DFT results

PET-MAD-S 1.6 (machine-learned potential) predicts that tetragonal MgK₂Br₂Cl₂ in I4/mmm, #139 has a bulk modulus of 23 GPa.
PET-OMat-S (machine-learned potential) predicts that Mn2Fe2PtNi3 in I4mm has a frequency of the lowest Γ-point optical mode (negative values denote imaginary frequencies) of 111.8 cm⁻¹.
r2SCAN meta-GGA predicts that hexagonal WN in P6₃mc, #186 ((0001) biaxial strain, ε = -0.8%) has a mean density of states in a window of roughly ±0.4 eV centred on EF of 0.374 states/eV per atom and an average in-plane stress (tensile positive) of -4.928 GPa.
PET-OMat-S (machine-learned potential) predicts that orthorhombic Co₂V in Immm, #71 has a bulk modulus of 192 GPa.
MACE-MPA-0+D3(BJ) (machine-learned potential) predicts that RbKCdO2 in I4mm (+3% biaxial strain in the (001) plane) has a ΔE vs. the undeformed cell of 5.364 meV/atom and an average in-plane stress (tensile positive) of 1.128 GPa.
GGA-PBEsol predicts that hexagonal AuFe₄GeC₂ in P6̄m2, #187 has a density of 9.988 g cm⁻³, an average nearest-neighbor distance of 2.092 angstrom, an a-axis length of 2.868 angstrom, a lattice parameter c of 12.06 angstrom and an average Fe-site bond length (3 nearest neighbors) of 1.913 angstrom.
PET-MAD-S 1.6 (machine-learned potential) predicts that tetragonal SnRaLiNaTe₄ in I4̄, #82 has a bulk modulus of 22 GPa.
GGA-PBEsol predicts that rhombohedral Zn₆MgS₆Se in R3m, #160 (P = 1.5 GPa) has a calculated Eg^dir of 1.631 eV.
r2SCAN meta-GGA gives Mn2FeAl in Fm-3m (remark: not the ground state) a mean density of states in a window of roughly ±0.2 eV centred on EF of 0.732 states/eV per atom, a Fermi-surface average of vF of 3.275 10⁵ m/s, a spin polarisation near the Fermi level of -43.43 % and a max. atomic spin moment ms of 3.145 μ_B.
r2SCAN meta-GGA predicts that hexagonal PdCoFe₂ in P6̄m2, #187 has a mean density of states in a window of roughly ±0.2 eV centred on EF of 0.931 states/eV per atom, a Fermi-surface average of vF of 2.868 10⁵ m/s, a spin polarisation near the Fermi level of -71.36 % and a max. atomic spin moment ms of 2.996 μ_B.
PET-OMAD-S (machine-learned potential) gives monoclinic SnMgAg₂STe₃ in Cc, #9 (at the lattice parameters of Ag₂CdSnSTe₃) a bulk modulus of 39 GPa.
GGA-PBEsol gives orthorhombic LiNi₃ in Pmm2, #25 a Debye temperature ΘD from the average sound velocity of 452.0 K.
HSE06 hybrid DFT predicts that monoclinic ordered CdSnP₀.₅Sb₁.₅ in C2, #5 ((001) biaxial strain, ε = +1.2%) has a calculated Eg^dir of 0.241 eV.
SevenNet-l3i5 (machine-learned potential) predicts that Sc4As3S in Cmmm has a GH of 38.48 GPa, an E_Hill of 99.58 GPa, a Voigt-Reuss-Hill Poisson ratio ν_VRH of 0.294, a longitudinal wave speed cL in a polycrystal of 5.420 km s⁻¹, a polycrystalline shear wave velocity of 2.929 km s⁻¹ and a Debye temperature ΘD from the average sound velocity of 357.3 K.
r²SCAN+rVV10 gives Ti2ZrSnS8 in P2/m a harmonic mean of the directional hole effective masses of 0.688 mₑ.
HSE06 hybrid DFT predicts that trigonal Tl₂PtF₆ in P3̄m1, #164 (-1.5% strain applied along the [11̄00] axis) has an onset energy of strong light absorption (abs. coeff. 10/μm) of 4.040 eV, a reflectance (589 nm) of 9.735 %, a refractive index at 589 nm of 1.907, a 589 nm extinction coefficient of 0.000, a refractive index at 193 nm of 2.256 and a 193 nm extinction coefficient of 0.060.
rev-vdW-DF2 gives hexagonal PbNiY in P6₃/mmc, #194 a mean density of states in a window of roughly ±0.2 eV centred on EF of 0.564 states/eV per atom.
CAM-B3LYP gives C10H24P2O4 in C2/m (at 2 GPa) a calculated Eg^dir of 8.346 eV.
vdW-DF-C09 gives monoclinic MnIr₄ in C2/m, #12 (P = 4 GPa) a mean density of states in a window of roughly ±0.4 eV centred on EF of 0.936 states/eV per atom and a max. atomic spin moment ms of 1.980 μ_B.
PET-MAD-S 1.6 (machine-learned potential) gives BaIrSn in P4/nmm a frequency of the lowest Γ-point optical mode (negative values denote imaginary frequencies) of 62.60 cm⁻¹.
r2SCAN meta-GGA gives orthorhombic GaPdNiSrSi in Pma2, #28 an E_f of -0.63 eV/atom.
In experiments on CaF2 (Fm-3m), the volume is 13.59 Å³/atom (298 K, diffraction). PET-MAD-S 1.6+D3(BJ) (machine-learned potential) predicts that cotunnite-type CaF₂ has a cell volume per atom of 12.1 Å³/atom.
r²SCAN0 gives orthorhombic CO₂ in Pnma, #62 (orthorhombic Pna2_1 symmetry before relaxation) a calculated energy band gap of 9.49 eV.
HSE06 hybrid DFT gives tetragonal AlKSe₂ in I4/mcm, #140 ((001) biaxial strain, ε = -2.4%) a calculated energy band gap of 3.96 eV.